First-principles data

Compound; Symmetry; Functional; Remark; Volume per atom [A^3/atom]; measured
K2TeO3; P-3, no. 147; MACE-MPA-0 (machine-learned potential); -; 21.1; volume 20.11 Å³/atom (diffraction)
In2Al2As3Sb; Amm2; r2SCAN; -; 27.1; -
Li2Si2O5; Ccc2, no. 37; SevenNet-0+D3(BJ) (machine-learned potential); -; 11.3; volume 11.23 Å³/atom (293 K, diffraction)
wulfenite (PbMoO4); I4_1/a, no. 88; PBEsol; -; 14.7; volume 14.90 Å³/atom (diffraction)
ordered In0.8Ga0.2P0.6Sb0.4; R3m, no. 160; PBEsol; -; 27.8; -
Li2CdSiO4; C222_1, no. 20; MACE-MPA-0+D3(BJ) (machine-learned potential); -; 11.8; Li2CdSiO4 (Pnma): volume 11.11 Å³/atom (diffraction)
rhombohedral CrBr3; -; LDA; -; 24.7; volume 25.74 Å³/atom (diffraction)
K; Fm-3m, no. 225; PBE; -; 73.4; K (Im-3m): volume 75.62 Å³/atom (diffraction)
Sc3SN2; Immm; PBE; -; 13.6; -
TiGeSi; F222, no. 22; PET-OMat-S (machine-learned potential); -; 15.2; -
A15 Ta3Sb; -; r2SCAN; -; 18.3; volume 18.24 Å³/atom (diffraction)
AlCu; C2/m; EAM (force field); doubtful: it relaxed to a cell whose proportions differ from the given one's by over 8%; 13.0; -